Simulation summary

Ga5N2P3(100) surface (space group Imm2), 3.6 Å thick film by LDA → ionization potential 5.91 eV
Au4SiO4 (space group P42/n) by r²SCAN (remark: doubtful: two programs disagree under PBEsol) → formation energy -0.87 eV/atom
Al2GaN3 (space group Cc) by GGA-PBEsol → onset of strong absorption (10 per μm) 4.476 eV, reflectance at 589 nm 16.20 %, refractive index at 589 nm 2.347, extinction coefficient at 589 nm 0.000, refractive index at 193 nm 3.049, extinction coefficient at 193 nm 1.181 [experiment: Al2GaN3 (alloy, P63mc): refractive index 2.174 (film, in the basal plane, prism coupling at 632.8 nm)]
Ni2Ge (space group P63/mmc), Sb replacing Ge, 1/12 substitution by GGA-PBEsol → substitution energy 0.86 eV
Ni2Pt4Co3 (space group C2/m) by HSE → density of states within about 0.2 eV of the Fermi level 0.263 states/eV per atom, spin polarisation near the Fermi level -20.70 %, largest spin moment on one atom 2.410 μB
Ni2PtSc3 (space group P4/mmm), Lu replacing Sc (8-fold site), 1/12 substitution by PET-OMAD-S (machine-learned potential) → substitution energy 0.13 eV
SnVTi (space group I4/mmm) by PET-MAD-S 1.6 (machine-learned potential) → volume 17.8 Å³/atom
Mn3P (space group Cmcm) by GGA-PBEsol (remark: not the ground state) → formation energy -0.44 eV/atom
Zn2Ca2SrBaN4 (space group Amm2) by r²SCAN → bulk modulus 71 GPa
Sr2SnO4 (space group P42/ncm), Pb substituting for Sn, 1 in 4 by r²SCAN+rVV10 → substitution energy 3.13 eV
Sn2RhHf6 (space group P-62m) by HSE → density of states within about 0.4 eV of the Fermi level 0.589 states/eV per atom
beta-Pt2Si, Ni replacing Pt (11-fold site), x_Ni = 16.7% by HSE → density of states within about 0.4 eV of the Fermi level 0.161 states/eV per atom
MgLaPt (space group P4/nmm) by r²SCAN → lattice constant a 4.248 Å, lattice constant c 7.839 Å, density 8.412 g/cm³, mean distance to the nearest neighbour 2.934 Å, shortest distance between two atoms 2.850 Å
TiZrGeSi3 (space group C2221), neutral Si vacancy (14-fold site), 36-atom cell, μi = μi(pure element) by GGA-PBEsol → formation energy 2.58 eV
Co2CuGe2 (space group P2/c) by PBEsol+DMFT → largest lasting moment of a d shell in the paramagnet 0.214 μB, largest instantaneous moment of a d shell 1.377 μB
Ta12Cr (space group R-3m), (10-11) surface, 9.2 Å film by r²SCAN → surface energy 2.59 J/m2